Computed values

| Crystal | Symmetry | System | Method | Result | measured |
|---|---|---|---|---|---|
| Mo3S8V | P-6m2, No. 187 | - | PBE+D3(BJ) | net magnetic moment μ 0.07 μB/atom | - |
| wolframite-type ScNbO4 | P2/c | +2% biaxial strain in the (001) plane, other dimensions held | HSEsol | theoretical band gap E_g 4.89 eV | unstrained ScNbO4 (monoclinic wolframite-type, P2/c): band gap = 4.8 eV (powder, UV-vis diffuse reflectance) |